Computed values

With PBE, we obtain for Zn₂SnSiO₆ (space group R3) (+1.2% biaxial strain in the (0001) plane) a hole conductivity effective mass (directional harmonic mean) of 2.288 m₀, a total energy per atom referenced to zero strain of 3.680 meV atom⁻¹ and a direction-averaged in-plane stress σ_ip (positive for tension) of 4.510 GPa. Calculations on Ge₅HfN₈ (space group I4̄) with PBE (remark: doubtful) yield a hole conductivity effective mass (directional harmonic mean) of 1.068 m₀. In the lab, InP (P63mc) shows a hole mass of 0.25 m_e (nanostructure, in the basal plane, magneto-photoluminescence up to 29 T). With mBJ, we obtain for wurtzite InP (space group P63mc) (-2% biaxial strain in the (11-20) plane) a hole conductivity effective mass (directional harmonic mean) of 0.317 m₀. With PBE, we obtain for CdZn₄Se₅ (space group I4̄m2) (+2.25% shear strain between [110] and [001]) a hole conductivity effective mass (directional harmonic mean) of 0.216 m₀, a total energy per atom referenced to zero strain of 1.263 meV atom⁻¹ and a τ_shear of 0.721 GPa. With PBE, we obtain for MgZn₄S₄Se (space group R3m) a hole conductivity effective mass (directional harmonic mean) of 0.587 m₀. Calculations on Mg₂Zn₂Se₃Te (space group Pm) with PBEsol yield a hole conductivity effective mass (directional harmonic mean) of 0.287 m₀. Calculations on Ba₂SrTi₃O₉ (space group P4mm) (-1.6% biaxial strain in the (001) plane) with PBE yield a hole conductivity effective mass (directional harmonic mean) of 1.492 m₀, a total energy per atom referenced to zero strain of 5.044 meV atom⁻¹ and a direction-averaged in-plane stress σ_ip (positive for tension) of -3.704 GPa. With LDA, we obtain for Al₃Sb₂Bi (space group I4̄m2) a hole conductivity effective mass (directional harmonic mean) of 0.129 m₀. Calculations on LaZrNO₂ (space group Pmma) with PBE (remark: doubtful) yield a hole conductivity effective mass (directional harmonic mean) of 0.604 m₀. Calculations on Ge₄SSe₇ (space group C2) (+1.5% biaxial strain in the (010) plane) with r2SCAN (remark: doubtful) yield a hole conductivity effective mass (directional harmonic mean) of 0.548 m₀. Calculations on InGa₃Al₂N₆ (space group P3m1) (+2.25% biaxial strain in the (0001) plane) with PBE yield a hole conductivity effective mass (directional harmonic mean) of 0.718 m₀, a total energy per atom referenced to zero strain of 12.97 meV atom⁻¹ and a direction-averaged in-plane stress σ_ip (positive for tension) of 7.486 GPa. Calculations on In2Ga2N3F3 (space group R3) with LDA (remark: doubtful) yield a hole conductivity effective mass (directional harmonic mean) of 0.486 m₀.